Task: estimate the BLYP result for ScHOSe [P21/m].
Answer: conduction-band effective mass 1.23 m0

Q: What does hybrid DFT (HSE06) give for wurtzite CdS [P63mc] (+1.5% biaxial strain in the (0001) plane)?
A: The calculated minimum vertical band gap is 2.158 eV.
Experiment gives unstrained CdS (P63mc) a band gap of 2.42 eV.